compound & space group & system & observed & functional & remark & result \\
\hline
lithium manganese sulfide (LiMn$_{2}$S$_{4}$) & Fd$\bar{3}$m & - & - & DFT (PBE) & - & largest spin moment on one atom 2.447 μB \\
potassium chromium manganese fluoride (K$_{2}$CrMnF$_{10}$) & Pmc2$_{1}$ & - & - & r2SCAN meta-GGA & - & largest spin moment on one atom 2.800 μB \\
barium lanthanum cobalt oxide (BaLaCo$_{2}$O$_{6}$) & P4/mmm & -1% biaxial strain in the (001) plane & - & DFT (PBEsol) & doubtful & largest spin moment on one atom 1.700 μB \\
manganese oxide (MnO$_{2}$) & P4$_{2}$nm & +2% biaxial strain in the (001) plane & unstrained MnO2 (P42/mnm): ordered moment = 2.34 μB (for Mn) & DFT (PBE) & - & largest spin moment on one atom 2.515 μB; mean in-plane stress, positive in tension 6.872 GPa \\
chromium iodide (CrI$_{2}$) & P2$_{1}$ & -3% uniaxial strain along [100], other dimensions held & unstrained CrI2 (Cmc21): ordered moment = 2.95 μB (for Cr, 8 K, time-of-flight neutron powder diffraction) & DFT-LDA & - & largest spin moment on one atom 3.857 μB \\
VTaO4 & P-4m2 & on the lattice of ScTaO4 & - & r2SCAN meta-GGA & - & largest spin moment on one atom 1.866 μB \\
MnSe$_{2}$O$_{6}$ & P2$_{1}$/c & +3% uniaxial strain along [001] & - & r2SCANh & - & largest spin moment on one atom 2.910 μB \\
Co2TiWO8 & Amm2 & on the lattice of Co2ZrWO8 & - & DFT (PBEsol) & - & largest spin moment on one atom 2.849 μB \\